When 24R-SiC is calculated with SG4, the calculated largest energy gap near the Fermi level is 1.517 eV and the calculated electronic gap between occupied and empty levels is 1.517 eV. When it is measured, the band gap is 2.73 eV (24-layer polytype, optical).

We ran r2SCAN+SOC on the (11-20) surface of Rb2NaIrCl6 (P-3m1) (7.0 Å film) and found that its surface energy per unit area is 0.17 J m-2.